First-principles data

| Formula | Space group | Case | Method | Remark | Calculated E_gap [eV] | lab value |
|---|---|---|---|---|---|---|
| CaGa3Al4 | P4/mmm | at the lattice parameters of SrGa3Al4 | vdW-DF-cx | - | 0.0 | - |
| TlGa3Al2P6 | P3m1 | - | HSE06 | - | 1.3 | - |
| Fe5Sn | Cmmm | - | LDA | - | 0.0 | - |
| Nb2CuCS2 | P3m1 | under 10 GPa | HSE06 | - | 0.0 | - |
| Ag2SrI4 | C2/m | - | HSE06 | - | 3.6 | - |
| Ga5Al3TeSe7 | P3m1 | under biaxial strain of -0.75% in the (0001) plane | SCAN | - | 0.6 | - |
| Fe3Ag3O4 | R-3m | - | HSE06 | not the ground state | 0.0 | - |
| MgZr2Ta | Cmmm | - | HSE12s | doubtful: it relaxed to a cell whose proportions differ from the given one's by over 8% | 0.0 | - |
| Ta2WSiC4 | P3m1 | - | HSE06 | - | 0.0 | - |
| LaCuAlSi2 | I-4m2 | - | HSE12s | - | 0.0 | - |
| In2NP | P3m1 | - | HSE06 | - | 0.0 | - |
| MgCd4S2Se3 | R3m | -1.5% uniaxial strain along [0001] | HSE06 | - | 1.9 | - |
| KNaMg2P2 | P4mm | - | RS-DDH | - | 2.5 | - |
| Hf2V3Pt | R-3m | [0001] axis strained uniaxially by +0.75% | LDA | - | 0.0 | - |
| CsNaS | R-3m | - | r²SCAN | - | 2.4 | - |
| Cd2HgZnSe3S | Pmm2 | under biaxial strain of +2.4% in the (001) plane, other dimensions fixed | PBEsol | doubtful: the gap is so narrow that the bands may be crossed or inverted | 0.1 | - |
| Zr4C3N | Pm-3m | at the lattice parameters of Ti4C3N | r²SCAN | - | 0.0 | - |
| In3Ga2P4Sb | Cm | +0.75% shear, axes [100] and [010] | HSE06 | - | 1.2 | - |
| In2Al3N5 | I-4m2 | at the lattice parameters of In2Ga3N5 | r2SCAN0 | - | 3.0 | - |
| ScAlNAs | R3m | - | r²SCAN | - | 0.0 | - |
| TiMo2 | Fd-3m | - | TPSS | - | 0.0 | - |
| Hf2WAl3 | R-3m | -1.5% uniaxial strain along [0001] | r²SCAN | - | 0.0 | - |
| zinc blende BeS | - | [110] axis strained uniaxially by -2% | HSE12s | - | 3.9 | unstrained BeS (F-43m): band gap = 5.5 eV |
| TaGaAs | P4/nmm | - | HSE12s | - | 0.0 | - |
| MgCl2 | I-42d | - | PBEsol+D3(BJ) | - | 5.2 | MgCl2 (R-3m): band gap = 7.5 eV (estimated from Cl K X-ray emission and absorption spectra) |
| Y3NiLi2Al3 | P-62m | on the lattice of Y3NiZn2Al3 | HSE06 | - | 0.0 | - |
| Cs3KH3Br | Pmmm | - | HSE06 | - | 3.5 | - |
| Au3AlGa2Se6 | C2/m | - | HSEsol | - | 1.1 | - |
| GaAl3N4 | P-4m2 | under biaxial strain of -2.4% in the (001) plane | HSE06 | - | 4.3 | GaAl3N4 (alloy, P63mc): band gap = 5.2 eV (film, doped, 295 K, photoluminescence) |
| NiCuAl2 | Cm | - | optB86b-vdW | - | 0.0 | - |
| MgHg5Se4Te2 | P3m1 | under biaxial strain of +2% in the (0001) plane | r²SCAN | - | 0.0 | - |
| Sc3Au | Pm-3n | - | r2SCAN+SOC | - | 0.0 | - |